Computed values

Q: What does PBEsol give for KLi3H8N4 (I-4)?
A: The average electron effective mass is 0.56 m_e.

Task: estimate the PBEsol result for Mg₆As₃Bi (R3̄m) (+0.75% biaxial strain in the (0001) plane).
Answer: density of electronic states g(E) within roughly 0.2 eV on either side of the Fermi level 0.174 states/eV per atom, strain energy 0.721 meV per atom and average in-plane normal stress (+ tensile, − compressive) 0.557 GPa

Q: What does MACE-MPA-0 (machine-learned potential) give for LiInO2 (R-3m)?
A: The bulk modulus B is 94 GPa.

Q: What does LDA give for vacancy-ordered double perovskite rubidium hexabromostannate (remark: doubtful: it includes the strain energy of another functional's geometry)?
A: The formation energy from the elements is -1.47 eV/atom.

Q: What does r2SCAN give for VNbCN (R3m) (-2.4% biaxial strain in the (0001) plane)?
A: The mean atomic volume is 9.7 Å³ per atom.

Task: estimate the LDA result for C14 Laves phase TiFe₂ (P6₃/mmc).
Answer: magnetic moment 0.28 μB per atom

Q: What does GFN1-xTB (tight binding) give for PbGe₁₁ (P3m1)?
A: The density of electronic states g(E) within roughly 0.4 eV on either side of the Fermi level is 0.125 states/eV per atom.

Q: What does MACE-MPA-0 (machine-learned potential) give for W2NbGeSi5 (Cm)?
A: The min. optical phonon freq. at Γ (imag. as negative) is 114.4 cm^-1.

Task: estimate the r2SCAN+D3(BJ) result for Hf₂ZrS₅Se (P3m1) (+0.75% biaxial strain in the (0001) plane).
Answer: mean atomic volume 23.1 Å³ per atom

Task: estimate the LDA result for Ce2GaSb4As (I4mm).
Answer: density of electronic states g(E) within roughly 0.2 eV on either side of the Fermi level 1.136 states/eV per atom

Task: estimate the HSE06@PBE result for SnPtS₂Se₂ (P3m1).
Answer: computed lowest direct bandgap 1.672 eV

Q: What does PBE give for β-PbO2 (P42/mnm) (+0.8% uniaxial strain along [110]) (remark: without LO-TO splitting)?
A: The highest-frequency Γ mode without LO–TO splitting is 575 cm^-1.
Measurements on unstrained PbO2 (P42/mnm) find a highest zone-centre phonon of 653 cm⁻¹ (Raman).